Computed values

Ag5Hg [P3m1, No. 156] / PBE / formation energy from the elements 0.04 eV per atom
AgNbO2S [Ima2] / PBE / formation energy from the elements -1.44 eV per atom
zirconium(IV) telluride [P-3m1, No. 164] / SevenNet-0 (machine-learned potential) / formation energy from the elements -0.91 eV per atom [experiment: formation enthalpy -294.1 kJ/mol, or -1.016 eV/atom (powder, 298.15 K, fluorine combustion calorimetry)]
Hf4AlN3 [P6_3/mmc, No. 194] / MACE-MPA-0 (machine-learned potential) / formation energy from the elements -1.44 eV per atom
CsGeBrI2 [Cm, No. 8] / WC (remark: doubtful: it includes the strain energy of another functional's geometry) / formation energy from the elements -1.09 eV per atom
Li2AgBi [F-43m, No. 216] / PET-OMat-S (machine-learned potential) / formation energy from the elements -0.35 eV per atom
ordered Mg0.8Zn0.2O [I4/mmm, No. 139] / PBE / formation energy from the elements -2.40 eV per atom
RbBiO2 [C2/c] / MACE-MPA-0 (machine-learned potential) / formation energy from the elements -1.49 eV per atom
AuAgIn [P63/mmc] / SevenNet-l3i5 (machine-learned potential) / formation energy from the elements -0.06 eV per atom
Mo4SSe5Te2 [P3m1, No. 156], P3m1 order with 4% unlike pairs / LDA (remark: doubtful: it includes the strain energy of another functional's geometry) / formation energy from the elements -0.60 eV per atom
ordered WS1.5Se0.5 [Cm, No. 8] / rev-vdW-DF2 (remark: doubtful: it includes the strain energy of another functional's geometry) / formation energy from the elements -0.89 eV per atom
Zn3STe2 [P3m1, No. 156] / PBE / formation energy from the elements -0.55 eV per atom
SbTe4 [P4/mcc, No. 124] / TPSS (remark: doubtful: it includes the strain energy of another functional's geometry) / formation energy from the elements 0.03 eV per atom
W2SSe3 [P-6m2], P-6m2 order with 20% unlike pairs / PBE+D3(BJ) / formation energy from the elements -0.64 eV per atom
Tm3MnRu [P6_3/m, No. 176] / PBE / formation energy from the elements 0.02 eV per atom
6H-perovskite LaBa3Ru2O9 / r²SCAN (remark: doubtful: it includes the strain energy of another functional's geometry) / formation energy from the elements -2.45 eV per atom